Simulation summary

Ag3AsO3 (R3c, No. 161) was studied in PBEsol (remark: without LO-TO splitting), where its highest-frequency Γ mode without LO–TO splitting equals 667 cm⁻¹.

Within SevenNet-0 (machine-learned potential), EuMgAl3 (I-4m2, No. 119) is found to have a C44 of 21.31 GPa, a Poisson's ratio from the Hill-averaged bulk and shear moduli of 0.348, an aggregate compressional wave velocity VP of 4.248 km/s, a polycrystalline transverse sound velocity of 2.050 km/s and a Debye temperature from elastic constants of 242.7 K.

Co3Cu5 (P4/mmm, No. 123) was studied in PBEsol, where its magnetic moment equals 0.59 μ_B/atom.

Experimentally, WS2 (P-6m2) has an optical gap of 2.0 eV (film, 1 layer, photoluminescence). Within r²SCAN+D3(BJ), tungsten disulfide (WS2) (P-6m2, No. 187) (P = 1.5 GPa) is found to have a calculated band gap Eg of 1.34 eV.

PtSn4 (Ccce) (+2.25% shear strain between [010] and [001]) was studied in HSE06, where its DOS within ~0.2 eV of EF equals 0.236 states/eV per atom, its elastic strain energy equals 1.144 meV per atom and its shear component of the stress tensor equals 0.624 GPa.

Within PBEsol, Cr3Fe3Ga2 (Pmmm, No. 47) (remark: doubtful) is found to have a DOS within ~0.2 eV of EF of 0.831 states/eV per atom, a spin polarisation in the vicinity of the Fermi level of -6.30 % and a largest local magnetic moment (spin contribution) of 2.028 μB.

Tl2CdSiS4 (I-42m, No. 121) (same cell size and shape as Tl2CdGeS4) was studied in WC, where its effective mass of electrons equals 0.39 mₑ.

CdTi2Mo (P4/mmm, No. 123) was studied in LAK, where its heat of formation equals -0.07 eV per atom.

Within PBEsol, Co2Pt2Ni (Imm2, No. 44) (-2.25% biaxial strain parallel to (001)) is found to have a DOS within ~0.2 eV of EF of 1.127 states/eV per atom, a spin polarisation in the vicinity of the Fermi level of -52.23 %, a largest local magnetic moment (spin contribution) of 1.769 μB, an elastic strain energy of 14.44 meV per atom and a mean in-plane stress (negative in compression) of -8.241 GPa.

In the lab, unstrained Mn3B4 (Immm) shows an ordered moment of 0.44 μB (powder, for Mn, Mn at 4(g) site, neutron diffraction). Mn3B4 (Immm, No. 71) (-1.6% biaxial strain parallel to (100)) was studied in r²SCAN-L, where its DOS within ~0.2 eV of EF equals 0.494 states/eV per atom, its spin polarisation in the vicinity of the Fermi level equals 13.99 % and its largest local magnetic moment (spin contribution) equals 1.994 μB.

LiCr11O17 (R3m) was studied in r2SCAN, where its largest local magnetic moment (spin contribution) equals 3.360 μB.

Pt2PdSe6 (P-31c, No. 163) was studied in TPSS, where its DOS within ~0.4 eV of EF equals 0.335 states/eV per atom.

Within HSE06, InAl4As4Sb (I-4m2, No. 119) (+0.8% biaxial strain parallel to (001)) is found to have an a of 4.174 Å, a cell parameter along the c axis of 29.07 Å, a volumetric mass density of 4.224 g/cc, a ⟨dNN⟩ of 2.516 Å, a shortest In–X distance (X in the first shell) of 2.623 Å and a longest In–X distance (X = first-shell neighbor) of 2.623 Å.

Within mBEEF, FePdPt2Ni4 (P-4m2, No. 115) (P = 6 GPa) is found to have a magnetic moment of 0.92 μ_B/atom.

Within r2SCAN, K4CuAgSbBi (Cm, No. 8) is found to have a shortest Ag–X distance (X in the first shell) of 2.691 Å and a longest Ag–X distance (X = first-shell neighbor) of 3.291 Å.

NiCuSn8 (C222, No. 21) was studied in PET-OMat-S (machine-learned potential), where its V/N equals 24.1 Å^3/atom.

Si2CN4 (Aea2) (-4.5% biaxial strain in the (010) plane, other dimensions held) was studied in HSE06, where its calculated band gap Eg equals 5.73 eV.

bismuth tantalate (BiTaO4) (P-4m2, No. 115) was studied in mBJ, where its effective mass of electrons equals 1.02 mₑ.

MnFeCo6 (Pmmm, No. 47) was studied in r2SCAN, where its DOS within ~0.4 eV of EF equals 0.779 states/eV per atom, its spin polarisation in the vicinity of the Fermi level equals -65.28 % and its largest local magnetic moment (spin contribution) equals 3.552 μB.

Within PET-OMat-S (machine-learned potential), Ag2In2GaSn3 (C222, No. 21) (+2% biaxial strain parallel to (100)) is found to have a V/N of 24.4 Å^3/atom.

Within rev-vdW-DF2, PdSiSe3 (C2/m, No. 12) (+2% [100] uniaxial strain, lateral dimensions fixed) is found to have an effective mass of electrons of 0.33 mₑ.

Within r2SCAN, LuCrO4 (C2/c, No. 15) is found to have a volumetric mass density of 7.104 g/cc, a ⟨dNN⟩ of 1.816 Å, an a of 7.013 Å, a cell parameter along the b axis of 11.06 Å, a cell parameter along the c axis of 4.959 Å and a conventional-cell β of 135.0 deg.

Within WC, gamma''-NbNi3 (I4/mmm, No. 139) (+1.5% biaxial strain parallel to (001), zero out-of-plane strain) is found to have a DOS within ~0.2 eV of EF of 0.442 states/eV per atom and an average Fermi velocity of 3.871 10⁵ m/s.

Within r2SCAN, MoPdSi (Pnma) is found to have a calculated band gap Eg of 0.00 eV.

NaRhS2 (R3m, No. 160) was studied in r²SCAN+rVV10, where its hole effective mass mh* harmonically averaged over directions equals 1.432 mₑ.

Within PET-OMat-S (machine-learned potential), Sn3Pb4SeTe6 (C2/m, No. 12) is found to have a V/N of 33.7 Å^3/atom.

NaGeBiTe3 (P3m1, No. 156) (+2% strain applied along the [0001] axis) was studied in HSE06, where its a equals 4.338 Å, its cell parameter along the c axis equals 11.48 Å, its volumetric mass density equals 6.097 g/cc, its ⟨dNN⟩ equals 3.072 Å, its shortest Ge–X distance (X in the first shell) equals 2.898 Å and its longest Ge–X distance (X = first-shell neighbor) equals 3.209 Å.

Within r²SCAN+rVV10, Y3N2 (R-3m, No. 166) is found to have a heat of formation of -1.59 eV per atom.

Within rev-vdW-DF2, In3Al3As4Bi2 (Cm, No. 8) (remark: doubtful: it includes the strain energy of another functional's geometry) is found to have a heat of formation of -0.13 eV per atom.

In the lab, CB4Cl6O (R3m) at ambient pressure shows a volume of 22.69 Å³/atom (292 K, diffraction). CB4Cl6O (R3m, No. 160) (P = 1 GPa) was studied in r²SCAN+D3(BJ)-ATM, where its V/N equals 19.8 Å^3/atom.

Within mBJ, Ag2HgSiSTe3 (Cm) is found to have an effective mass of electrons of 0.19 mₑ.

TaPd7 (C2/m, No. 12) was studied in r2SCAN, where its average Pd-site bond length (12 nearest neighbors) equals 2.780 Å.